BaAlGaB2O7 (R3), +2.4% uniaxial strain along [11-20] by DFT-PBEsol -> volume 15.2 Å³/atom
hexagonal ZnTe (P6₄22) by PET-OMat-S (machine-learned potential) -> volume 26.6 Å³/atom; vs observed: ZnTe (F-43m): volume 28.08 Å³/atom (diffraction)
pyrochlore Ta₂Ca₂O₇, uniaxial [111] strain of -1.5% by r2SCAN+SOC -> volume 12.8 Å³/atom; vs observed: unstrained Ta2Ca2O7 (Fd-3m): volume 12.67 Å³/atom (diffraction)
KAsTe2 (R3m) by DFT-r2SCAN -> volume 32.5 Å³/atom
rhombohedral ordered Ga₁.₅Al₀.₅O₃ (R-3) by PBE0 -> volume 9.6 Å³/atom
cubic CuRuHfSc (F-43m) by DFT-HSE06 -> volume 16.8 Å³/atom
purple plague (AuAl2) (Fm-3m) by LAK -> volume 18.4 Å³/atom; vs observed: volume 18.00 Å³/atom (diffraction)
hexagonal AuPrGe (P6₃mc) by optPBE-vdW -> volume 23.3 Å³/atom
rhombohedral Bi₂CdK₄ (R-3m) by DFT (LDA) -> volume 42.8 Å³/atom
monoclinic CrAs₂ (C2/m), uniaxial [001] strain of +4.5% by rev-vdW-DF2 -> volume 16.0 Å³/atom
tetragonal GaZnMg₂Ba (I4mm) by DFT-r2SCAN -> volume 25.9 Å³/atom
orthorhombic SnCu₂S₃ (Imm2), under 6 GPa by DFT-HSE06 -> volume 18.9 Å³/atom; vs observed: SnCu2S3 (Cc) at ambient pressure: volume 20.06 Å³/atom (293 K, diffraction)